We ran DFT-PBEsol on tetragonal PdPtGeSi (P4mm) and found that its volume is 14.9 Å³/atom.

We ran PET-OMat-S (machine-learned potential) on rhombohedral FeLaO3 (R-3c) and found that its volume is 12.5 Å³/atom. Experiment gives FeLaO3 (Pnma) a volume of 12.11 Å³/atom (diffraction).

When NiPt (P-6m2) is calculated with EAM (force field), the volume is 12.5 Å³/atom.

We ran DFT-PBEsol on rhombohedral ordered CdSe0.25Te0.75 (R3m) (+2% biaxial strain in the (10-10) plane) and found that its volume is 33.3 Å³/atom.